Computed values

We ran r2SCAN+rVV10 on rhombohedral AuRhGe$_{2}$S$_{6}$ (space group R-3m, no. 166) and found that its mean atomic volume is 20.5 A^3/atom.
In the lab, FeSe2 (Pnnm) shows a volume of 16.52 Å³/atom (198 K, diffraction). We ran r2SCAN+rVV10 on trigonal iron diselenide (space group P-3m1, no. 164) and found that its mean atomic volume is 19.5 A^3/atom.